Simulation summary

Co3Ni (space group Pm-3m), at 3 GPa / MEAM (force field) / softest optical mode frequency at q = 0 (negative if unstable) 213.0 cm⁻¹
AlGa3InP5 (space group Imm2) / PET-OMat-S (machine-learned potential) / softest optical mode frequency at q = 0 (negative if unstable) 62.84 cm⁻¹ / direction-averaged lattice contribution to the thermal conductivity at room temperature 30.34 W/m·K / direction-averaged lattice contribution to the thermal conductivity at room temperature with every element isotopically pure 31.14 W/m·K
Be2F3I (space group Cm) / PET-MAD-S 1.6+D3(BJ) (machine-learned potential) / softest optical mode frequency at q = 0 (negative if unstable) 64.13 cm⁻¹
MgLa2 (space group Cmcm), +0.5% biaxial strain in the (001) plane / SevenNet-l3i5 (machine-learned potential) / softest optical mode frequency at q = 0 (negative if unstable) 24.24 cm⁻¹
InAgCa (space group I4/mmm) / PET-OMat-S (machine-learned potential) / softest optical mode frequency at q = 0 (negative if unstable) 61.87 cm⁻¹
VHfAgO5 (space group C2/c) / DFT (r2SCAN) (remark: doubtful: it relaxed to a cell whose proportions differ from the given one's by over 8%) / softest optical mode frequency at q = 0 (negative if unstable) -48.72 cm⁻¹ / mean high-frequency relative permittivity 4.466 / zero-frequency electronic refractive index (directional average) 2.113
LaPdGe2Si (space group I4mm) / DFT (r2SCAN) / softest optical mode frequency at q = 0 (negative if unstable) 95.31 cm⁻¹
NiPt2W (space group I4/mmm) / SevenNet-l3i5 (machine-learned potential) / softest optical mode frequency at q = 0 (negative if unstable) 105.1 cm⁻¹
In5Pd2Sr (space group Immm) / DFT-PBEsol / softest optical mode frequency at q = 0 (negative if unstable) 43.07 cm⁻¹
Zn2Cu2CaBa (space group P-3m1) / DFT-PBEsol / softest optical mode frequency at q = 0 (negative if unstable) 59.86 cm⁻¹
indium monoselenide (space group R-3m) / DFT (LDA) / softest optical mode frequency at q = 0 (negative if unstable) 39.63 cm⁻¹
cadmium germanium phosphide chalcopyrite, biaxial ε_∥ = -1%, (001) plane / PBE0 / softest optical mode frequency at q = 0 (negative if unstable) 66.94 cm⁻¹
Sr2FeCuO6 (space group R-3), on the lattice of Sr2FeAuO6 / DFT-PBEsol / softest optical mode frequency at q = 0 (negative if unstable) 65.59 cm⁻¹
RhAg2CsF6 (space group R-3), uniaxially strained by +1.6% along [11-20] / DFT-PBEsol / softest optical mode frequency at q = 0 (negative if unstable) 40.67 cm⁻¹ / mean high-frequency relative permittivity 3.294 / zero-frequency electronic refractive index (directional average) 1.815
AuTiZr2 (space group P4/mmm), biaxial ε_∥ = -1.6%, (100) plane / hybrid DFT (HSE06) / softest optical mode frequency at q = 0 (negative if unstable) 92.53 cm⁻¹
ScK2SbTe3S (space group Pm), uniaxially strained by -1.2% along [001] / DFT (r2SCAN) / softest optical mode frequency at q = 0 (negative if unstable) 49.11 cm⁻¹ / mean high-frequency relative permittivity 8.364 / zero-frequency electronic refractive index (directional average) 2.892
Sn2HfO6 (space group P-31m), +2.4% axial strain along [0001] at fixed cross-section / hybrid DFT (HSE06) / softest optical mode frequency at q = 0 (negative if unstable) 111.0 cm⁻¹
HfPd6Zn (space group P4/mmm), +1.5% biaxial strain in the (001) plane / hybrid DFT (HSE06) / softest optical mode frequency at q = 0 (negative if unstable) 96.59 cm⁻¹
Te (space group P3121), +1.5% shear strain between [0001] and [1-100] / hybrid DFT (HSE06) / softest optical mode frequency at q = 0 (negative if unstable) 82.82 cm⁻¹
MgHgS2 (space group R3m) / DFT-PBEsol / softest optical mode frequency at q = 0 (negative if unstable) 43.25 cm⁻¹
HfO2 (space group Pmn21), +3.38% shear strain between [100] and [010] / DFT (r2SCAN) / softest optical mode frequency at q = 0 (negative if unstable) 115.0 cm⁻¹ / mean high-frequency relative permittivity 4.689 / zero-frequency electronic refractive index (directional average) 2.165; vs measured: unstrained HfO2 (phase not stated): electronic permittivity = 4 (from refractive index squared), refractive index = 1.95 (infrared)
In5P2As2Sb (space group I-4m2) / DFT-PBEsol / softest optical mode frequency at q = 0 (negative if unstable) 35.84 cm⁻¹ / direction-averaged lattice contribution to the thermal conductivity at room temperature 12.40 W/m·K / κ_ph(300 K) perpendicular to the c axis 14.36 W/m·K / direction-averaged lattice contribution to the thermal conductivity at room temperature with every element isotopically pure 12.43 W/m·K
Zn2TaHf (space group P4/mmm) / PET-OMat-S (machine-learned potential) / softest optical mode frequency at q = 0 (negative if unstable) 98.56 cm⁻¹
magnesium orthogermanate (space group P-3m1), constrained to the Mg2SiO4 lattice / DFT (r2SCAN) / softest optical mode frequency at q = 0 (negative if unstable) 132.1 cm⁻¹ / mean high-frequency relative permittivity 2.967 / zero-frequency electronic refractive index (directional average) 1.723 / n_e − n_o 0.048; vs measured: unstrained Mg2GeO4 (Fd-3m): refractive index = 1.769 (powder, at 589 nm, grain immersion in white light)
BGa3P3Sb (space group P3m1) / DFT-PBEsol / softest optical mode frequency at q = 0 (negative if unstable) 42.69 cm⁻¹
CdSiBi2 (space group I-42d), uniaxially strained by +2% along [100] / DFT-PBEsol / softest optical mode frequency at q = 0 (negative if unstable) 10.90 cm⁻¹
AlZnRh2 (space group P4/mmm) / PET-MAD-S 1.6 (machine-learned potential) / softest optical mode frequency at q = 0 (negative if unstable) 130.5 cm⁻¹
In3AlN2PAs (space group P1), -3% axial strain along [001] at fixed cross-section / DFT-PBEsol / softest optical mode frequency at q = 0 (negative if unstable) 72.93 cm⁻¹
MoW2TaP4 (space group C2) / DFT-PBEsol / softest optical mode frequency at q = 0 (negative if unstable) 122.1 cm⁻¹ / EPC constant λ 0.353 / electron MFP at room temperature 6.858 nm
NiMoZrSi3 (space group Amm2), constrained to the ZrHfNiSi3 lattice / DFT (r2SCAN) / softest optical mode frequency at q = 0 (negative if unstable) 116.6 cm⁻¹
Ga2In2STe3 (space group P3m1), biaxial ε_∥ = +1.5%, (0001) plane / rVV10 / softest optical mode frequency at q = 0 (negative if unstable) 17.17 cm⁻¹
Ti2AgAl3 (space group Cmmm), +1.5% biaxial strain in the (010) plane, other dimensions held / DFT-PBEsol / softest optical mode frequency at q = 0 (negative if unstable) 109.4 cm⁻¹